Simulation summary

Formula & Space group & Case & Functional & Remark & Result & experiment \\
\hline
Bi$_3$SbSeTe$_5$ & #160 & arsenic incorporated on the selenium sublattice, 1 out of 4 & optB86b-vdW & - & calculated widest gap near the Fermi level 0.324 eV; calculated gap between filled and empty levels 0.000 eV & - \\
Au$_2$BiIn$_2$Sn & #160 & neutral tin-on-bismuth antisite defect, 24-atom supercell & r²SCAN & doubtful: the result may have an error that comes from the set-up or the analysis & mean outward shift of the defect site's first shell of neighbours -0.053 Å & - \\
SrSiAs2 & - & (110) film, about 10 Å thick (on the ordered crystal's own axes), with Sb for the outermost As & HSE & - & calculated smallest direct gap 1.702 eV & - \\
ClSbSe & #186 & arsenic incorporated on the selenium sublattice, 1 out of 18 & DSH & - & calculated widest gap near the Fermi level 0.996 eV; net spin moment of the cell 1 μB; largest spin moment on one atom 0.092 μB & - \\
Hf$_4$N$_3$Si & #194 & neutral carbon interstitial defect, 48-atom supercell & r²SCAN+SOC & - & density of states within about 0.4 eV of the Fermi level 0.296 states/eV per atom & - \\
ClF$_2$NaSn & #11 & - & PET-MAD-S 1.6 (machine-learned potential) & - & formation energy -2.30 eV per atom & - \\
Ge$_9$Pd$_{25}$ & #147 & silicon incorporated on the germanium sublattice (8-fold site), 1 out of 9 & r²SCAN+rVV10 & - & substitution energy -0.58 eV & - \\
W2CoPt & I4/mmm & - & r²SCAN+rVV10 & - & formation energy -0.01 eV per atom & - \\
Cu$_2$InSn(001) surface & #59 & 14.2-Å-thick slab & SOGGA & - & density of states within about 0.2 eV of the Fermi level 0.381 states/eV per atom & - \\
Ru$_5$Ta$_2$V & #55 & - & r²SCAN & - & lattice constant a 5.346 Å; lattice constant b 10.34 Å; lattice constant c 4.227 Å & - \\
AuCoS$_2$(10$\bar{1}$0) surface & #166 & 5.7-Å-thick slab & r²SCAN & - & surface energy 1.10 J/m² & - \\
CuHfNS & #166 & - & r²SCAN & - & formation energy -1.28 eV per atom & - \\
HfN$_2$Zr & #187 & tantalum incorporated on the hafnium sublattice, 8.33% Ta doping & HSE & - & density of states within about 0.4 eV of the Fermi level 0.209 states/eV per atom & - \\
Ba$_2$FeO$_6$Ru & #225 & - & r²SCAN & not the ground state & density of states within about 0.4 eV of the Fermi level 0.226 states/eV per atom; spin polarisation near the Fermi level 65.35 %; largest spin moment on one atom 4.001 μB & - \\
RuV$_7$(100) surface & #139 & 6.3-Å-thick slab & HSE12 & - & calculated band gap 0.00 eV & - \\
Mo$_6$TaW & #123 & neutral tantalum-on-molybdenum antisite defect (site 3 of 3), 32-atom host supercell, chemical potentials taken from the elemental phases & r²SCAN+SOC & doubtful: it includes the strain energy of another functional's geometry & formation energy -0.23 eV & - \\
HfN$_2$Sc & #166 & neutral hafnium vacancy, 28-atom host supercell, chemical potentials taken from the elemental phases & GGA-PBEsol & - & formation energy 4.03 eV & - \\
Ba$_4$Ca$_3$SrTe$_8$ & #166 & - & PET-MAD-S 1.6 (machine-learned potential) & - & elastic Debye temperature 201.6 K & - \\
Ti4Ru5Ge & P4/mmm & (101) surface, 11.9 Å film & HSE & doubtful: it includes the strain energy of another functional's geometry & surface energy 3.09 J/m² & - \\
PtPd3Ni4 & I4/mmm & - & r²SCAN & - & volume 13.0 Å³ per atom & - \\
Pt$_8$Te & #139 & - & r²SCAN+SOC & doubtful: it includes the strain energy of another functional's geometry & formation energy 0.07 eV per atom & - \\
AuCaGeLa & #216 & neutral boron interstitial defect, 32-atom supercell & HSE & - & density of states within about 0.4 eV of the Fermi level 0.295 states/eV per atom & - \\
S$_3$Zr & #11 & lanthanum incorporated on the zirconium sublattice, 1 out of 8 & DFT-LDA & - & calculated widest gap near the Fermi level 0.970 eV; calculated gap between filled and empty levels 0.000 eV & undoped S3Zr (monoclinic, P21/m): optical gap = 2.17 eV (single crystal, optical transmission) \\
S$_8$Ta$_5$ & #12 & 2D slab, 2L & r²SCAN+D3(BJ) & - & mean distance to the nearest neighbour 2.450 Å; height between the outermost atoms 22.02 Å; mean spacing of the layers 12.47 Å & - \\
O$_5$TaV & #62 & carbon incorporated on the oxygen sublattice (site 3 of 4), 1 out of 20 & PBEsol+SOC & doubtful: differences from other cells or methods may come from unequal k-meshes, smearings or other settings & largest spin moment on one atom 0.649 μB & - \\
Hf$_6$NO & #148 & - & r²SCAN & - & density of states within about 0.2 eV of the Fermi level 0.407 states/eV per atom & - \\
B5N4P & I-4m2 & - & PET-OMAD-S (machine-learned potential) & - & elastic constant C44 362.3 GPa; Poisson's ratio (Hill average) 0.142; Vickers hardness (empirical estimate) 42.91 GPa & - \\
AsSc$_2$Sn & #166 & titanium incorporated on the scandium sublattice, 1 out of 14 & BEEF-vdW & - & density of states within about 0.4 eV of the Fermi level 0.440 states/eV per atom & - \\
Pt$_2$Ti$_3$Zn & #51 & zirconium incorporated on the titanium sublattice (next to 4 Pt, 4 Ti and 4 Zn), 1 out of 12 & GGA-PBEsol & - & density of states within about 0.4 eV of the Fermi level 0.963 states/eV per atom & - \\
NiAs-type ScTe & - & hafnium incorporated on the scandium sublattice, 1 out of 24 & HSE & - & density of states within about 0.4 eV of the Fermi level 0.537 states/eV per atom & - \\
BaCu$_3$O$_4$ & #223 & - & GGA-PBEsol & - & volume 12.3 Å³ per atom & BaCu3O4 (Cmmm): volume = 14.80 Å³/atom (diffraction) \\
PtSbSe(010) surface & #31 & 10.3-Å-thick slab & HSE & - & work function 4.40 eV & - \\